First-principles data

* hexagonal WC, uniaxial strain ∥ [0001]: +1.2%: GGA-PBEsol phonon-limited resistivity at 300 K 11.4 μΩ cm; vs measured: unstrained WC (hexagonal, P-6m2): resistivity = 20 μΩ cm (293 K)
* Heusler ZrCu2Al (space group Fm-3m): GGA-PBEsol volume 14.7 Å³ per atom
* rock-salt ZrN (space group Fm-3m), biaxially strained by +1.2% in the (001) plane: GGA-PBE volume 12.4 Å³ per atom; vs measured: unstrained ZrN (Fm-3m): volume = 11.99 Å³/atom (diffraction)
* Cu3Au-type ScPt3, uniaxial strain ∥ [001]: +4.5%: GGA-PBEsol resistivity times mean free path, ρλ (in the basal plane) 10.13 10⁻¹⁶ Ω m², resistivity times mean free path, ρλ (along c) 10.79 10⁻¹⁶ Ω m², energy relative to the unstrained cell 20.45 meV/atom, uniaxial stress, positive in tension 9.518 GPa